DFT results

| Formula | Symmetry | Case | Method | Remark | Result | experiment |
|---|---|---|---|---|---|---|
| Pb3SeTe2 | Immm | - | HSE06 | - | theoretical widest gap in the density of states around E_F 0.945 eV; theoretical occupied-unoccupied gap 0.945 eV | - |
| CaSnO3 | Pnma | - | LDA | - | theoretical widest gap in the density of states around E_F 2.639 eV; theoretical occupied-unoccupied gap 2.639 eV | band gap 4.6 eV (powder, diffuse reflectance) |
| BiSb₃Se₄Te₂ | - | P atom occupying a Te lattice site (next to 1 Bi and 5 Sb) in a sheet, 1 of 4 replaced | HSE06 | - | theoretical widest gap in the density of states around E_F 0.950 eV; theoretical occupied-unoccupied gap 0.000 eV | - |
| GeC | P6̄m2 | Sn atom occupying a Ge lattice site (3-fold site), 1 of 16 replaced | HISS+SOC | - | theoretical widest gap in the density of states around E_F 1.520 eV; theoretical occupied-unoccupied gap 1.520 eV | - |
| SnMnNa₂Se₄ | I4̄ | neutral Na-site vacancy (site 1 of 2), supercell size: 32 atoms | r²SCAN+rVV10 | - | theoretical widest gap in the density of states around E_F 1.372 eV; theoretical occupied-unoccupied gap 0.000 eV | - |
| Sc₂S₃ | Fddd | Se atom occupying a S lattice site (site 2 of 2), 1 of 24 replaced | DD-RSH-CAM | - | theoretical widest gap in the density of states around E_F 2.278 eV; theoretical occupied-unoccupied gap 2.278 eV | undoped Sc2S3 (Fddd): band gap 2.8 eV |
| TiSi2C3 | Imm2 | Al substituting for Si, 1 in 10 | LDA | - | theoretical widest gap in the density of states around E_F 0.958 eV; theoretical occupied-unoccupied gap 0.000 eV | - |
| Ag₃RbBr₆ | P1 | - | HISS | - | theoretical widest gap in the density of states around E_F 2.842 eV; theoretical occupied-unoccupied gap 0.846 eV | - |
| ordered W₀.₂₅Mo₀.₇₅Se₂ | Imm2 | neutral Se-site vacancy (site 2 of 4), supercell size: 24 atoms | rVV10 | - | theoretical widest gap in the density of states around E_F 0.235 eV; theoretical occupied-unoccupied gap 0.235 eV | - |
| Ag₂Cr₂SbS₆ | C2/m | Nb atom occupying a Cr lattice site, 1 of 6 replaced | r2SCAN | - | theoretical widest gap in the density of states around E_F 0.371 eV; theoretical occupied-unoccupied gap 0.371 eV | - |
| ordered Cd₀.₅Zn₀.₅Te | R3m | Cu atom occupying a Zn lattice site, 1 of 7 replaced | r2SCAN | - | theoretical widest gap in the density of states around E_F 1.237 eV; theoretical occupied-unoccupied gap 0.000 eV | - |
| Ga2Al3PAs4 | Imm2 | neutral Ga vacancy (next to 4 As), 30-atom cell | HSE06 | - | theoretical widest gap in the density of states around E_F 1.638 eV; theoretical occupied-unoccupied gap 0.000 eV | - |
| In4Ga4Se5Te3 | Pm | - | M08-SO | - | theoretical widest gap in the density of states around E_F 2.495 eV; theoretical occupied-unoccupied gap 2.495 eV | - |
| FeAsO4 | C2 | Mn substituting for Fe, 1 in 4 | DD-RSH-CAM | - | theoretical widest gap in the density of states around E_F 6.632 eV; theoretical occupied-unoccupied gap 6.632 eV; net spin magnetic moment per cell 1 μB; maximum local spin moment 4.283 μB | - |
| In₂Al₁₉Ga₃Sb₂₄ | P31m | middle dopant pair | PBEsol | - | theoretical widest gap in the density of states around E_F 0.442 eV; theoretical occupied-unoccupied gap 0.442 eV | - |
| Al₂MgSe₄ | - | Ge atom occupying an Al lattice site in a sheet, 1 of 8 replaced | HSE06 | doubtful | theoretical widest gap in the density of states around E_F 0.279 eV; net spin magnetic moment per cell 0.500 μB; maximum local spin moment 0.100 μB | - |
| Mn₃Ni₂O₈ | C2/m | Cu atom occupying a Ni lattice site, 1 of 8 replaced | HSE06 | - | theoretical widest gap in the density of states around E_F 3.018 eV; theoretical occupied-unoccupied gap 3.018 eV; net spin magnetic moment per cell 21 μB; maximum local spin moment 2.724 μB | - |
| CrRbO₃Cl | P2₁/c | neutral Li at an interstitial site, supercell size: 24 atoms | DD-PBE0 | doubtful | theoretical widest gap in the density of states around E_F 2.588 eV | - |
| ordered Cd₀.₁₂₅Zn₀.₈₇₅S₀.₇₅Se₀.₂₅ | P3m1 | - | r2SCAN | - | theoretical widest gap in the density of states around E_F 1.900 eV; theoretical occupied-unoccupied gap 1.900 eV | - |
| Zn₇SSe₆ | Imm2 | - | rev-vdW-DF2 | - | theoretical widest gap in the density of states around E_F 1.221 eV; theoretical occupied-unoccupied gap 1.221 eV | - |
| ZnInLaTe₃ | Cmcm | B atom occupying a Zn lattice site, 1 of 6 replaced | HSE06 | - | theoretical widest gap in the density of states around E_F 1.143 eV; theoretical occupied-unoccupied gap 0.000 eV | - |
| B20 RuGe | - | Si atom occupying a Ru lattice site, 1 of 16 replaced | HSE06 | - | theoretical widest gap in the density of states around E_F 0.290 eV; theoretical occupied-unoccupied gap 0.000 eV | undoped RuGe (B20 cubic, P213): band gap 0.15 eV (ceramic, electrical resistivity) |
| V5S8 | C2/m | Zr substituting for V (site 1 of 3), 1 in 10 | r²SCAN0 | - | theoretical widest gap in the density of states around E_F 0.828 eV; theoretical occupied-unoccupied gap 0.828 eV; net spin magnetic moment per cell 17 μB; maximum local spin moment 2.086 μB | - |
| Co₃C₂Se₂O₁₀ | C2/m | Ni atom occupying a Co lattice site (site 1 of 2), 1 of 6 replaced | evGW0@r²SCAN | - | theoretical widest gap in the density of states around E_F 3.447 eV; theoretical occupied-unoccupied gap 3.447 eV | - |
| Gd₂Ge₂O₇ | P1 | - | r2SCAN | - | theoretical widest gap in the density of states around E_F 4.220 eV; theoretical occupied-unoccupied gap 4.220 eV | - |
| CaC2-type BaO₂ | - | - | DD-RSH-CAM | - | theoretical widest gap in the density of states around E_F 5.758 eV; theoretical occupied-unoccupied gap 5.758 eV | - |
| Sr₃RaS₄ | Cmmm | neutral Ra-site vacancy, supercell size: 32 atoms | HSE06 | - | theoretical widest gap in the density of states around E_F 3.109 eV; theoretical occupied-unoccupied gap 0.000 eV; net spin magnetic moment per cell 2 μB; maximum local spin moment 0.316 μB | - |
| PdSiS₃ | C2/m | Fe atom occupying a Pd lattice site, 1 of 6 replaced | HSE06 | - | theoretical widest gap in the density of states around E_F 1.978 eV; theoretical occupied-unoccupied gap 1.978 eV; net spin magnetic moment per cell 4 μB; maximum local spin moment 3.558 μB | - |
| TaCoSr₂O₆ | Fm3̄m | - | HSE06 | - | theoretical widest gap in the density of states around E_F 3.971 eV; theoretical occupied-unoccupied gap 3.971 eV | - |
| IrNiSr₃O₆ | R3̄c | - | r2SCAN | - | theoretical widest gap in the density of states around E_F 0.802 eV; theoretical occupied-unoccupied gap 0.159 eV | - |
| orpiment (As₂S₃) | - | Br atom occupying a S lattice site (site 1 of 3), 1 of 24 replaced | rSCAN | - | theoretical widest gap in the density of states around E_F 1.304 eV; theoretical occupied-unoccupied gap 0.000 eV | undoped As2S3 (monoclinic, P21/c): band gap 2.5 eV |
| Sr3CaO4 | Pm-3m | S substituting for O (next to 6 Sr), 1 in 16 | HSE06 | - | theoretical widest gap in the density of states around E_F 4.540 eV; theoretical occupied-unoccupied gap 4.540 eV | - |